| compound | space group | case | method | remark | result | measured |
|---|---|---|---|---|---|---|
| Ba3AgVO6 | R-3c | - | PBE+U | - | formation energy per atom -2.5 eV atom⁻¹ | - |
| Ba2CaWO6 | I4/m | -1.2% biaxial strain in the (110) plane | HSE06@PBE | - | computed energy band gap 4.7 eV | unstrained Ba2CaWO6 (I4/m): optical gap 3.6 eV (at room temperature, from the onset of optical absorption) |
| HfWO5 | C2 | - | hybrid DFT (HSE06) | - | computed energy band gap 3.7 eV | - |
| cubic SrTiO3 | Pm-3m | - | DFT-PBE | - | orientationally averaged effective hole mass (harmonic average) 1.191 mₑ | - |
| Ti6VC2N5 | R3m | +1.5% (0001) biaxial strain | LAK | - | atomic volume 10 Å³ per atom | - |
| Cd3Br4Cl2 | P-1 | - | r2SCAN+D3(BJ) | - | length of lattice vector a 6.597 Å; length of lattice vector b 6.818 Å; lattice parameter c 6.825 Å; density ρ 4.852 g cm⁻³; ⟨dNN⟩ 2.709 Å; smallest first-neighbour distance of bromine 2.769 Å | - |
| Ge3SnO8 | C2/m | - | DFT (LDA) | - | computed energy band gap 1.2 eV | - |
| Ti2TaPd3Ge3 | Amm2 | - | DFT (r2SCAN) | - | density of states N(E) averaged over approximately EF ± 0.2 eV 0.461 states/eV per atom | - |
| Rb2TaNbO6 | Fm-3m | - | HSE06@PBE | - | computed minimum direct band gap 3.518 eV | - |
| antiperovskite Fe3ZnC | - | - | PBE+D2 | - | density of states N(E) averaged over approximately EF ± 0.2 eV 0.692 states/eV per atom; electron spin polarization in an energy window around EF -74.15 %; max. atomic spin moment ms 1.344 μ_B | - |
| Cd4HgS2Te3 | Cm | -1% biaxial strain in the (100) plane | DFT (LDA) | - | computed energy band gap 0.0 eV | - |
| Zn2HfSnO6 | R3 | - | PBE0@PBE | - | computed minimum direct band gap 5.330 eV | - |
| MnZnS2 | Cm | -2% (010) biaxial strain | DFT-PBEsol | - | max. atomic spin moment ms 3.947 μ_B; energy difference ΔE with respect to the unstrained lattice 5.571 meV per atom; average in-plane normal stress (+ tensile, − compressive) -2.212 GPa | - |
| Pb3SnTi2O9 | P4/mmm | - | DFT-PBEsol | - | atomic volume 13 Å³ per atom | - |
| HfZrSe2Te2 | - | sheet | AM05 | - | computed energy band gap 0.0 eV | - |
| Ga2PAs | P3m1 | - | HSE06@PBE | - | computed energy band gap 1.6 eV | Ga2PAs (alloy, F-43m): band gap 2.0 eV (300 K) |
| cubic PbTiO3 | Pm-3m | initial space group: Pm-3m | DFT-PBE | - | atomic volume 13 Å³ per atom | PbTiO3 (P4mm): volume 12.63 Å³/atom (diffraction) |
| Hf3VC2N2 | P3m1 | - | DFT-PBEsol | - | density ρ 11.65 g cm⁻³; ⟨dNN⟩ 2.235 Å; length of lattice vector a 3.055 Å; lattice parameter c 11.25 Å; Hf-site bond length averaged over the 6 nearest neighbours 2.289 Å | - |
| RuTiS4 | Cmmm | - | DFT-PBE | doubtful: it includes the strain energy of another functional's geometry | formation energy per atom -0.6 eV atom⁻¹ | - |
| VCrS4 | P-6m2 | on the lattice of MoCrS4 | r2SCAN+rVV10 | - | computed energy band gap 0.0 eV | - |
| MoTaW2N4 | P2/m | at 2.5 GPa | LAK | - | density of states N(E) averaged over approximately EF ± 0.2 eV 0.443 states/eV per atom | - |
| BaSrPb2O6 | P4/mmm | - | MACE-MPA-0 (machine-learned potential) | - | atomic volume 16 Å³ per atom | - |
| AuCu3-type LaPb3 | - | ε_biax = +2% in the (001) plane, all other strains zero | DFT (LDA) | - | density of states N(E) averaged over approximately EF ± 0.2 eV 0.674 states/eV per atom; energy difference ΔE with respect to the unstrained lattice 8.177 meV per atom; average in-plane normal stress (+ tensile, − compressive) 2.337 GPa | - |
| Li2RhGa | F-43m | +3% (001) biaxial strain | DFT (LDA) | - | computed energy band gap 0.0 eV | - |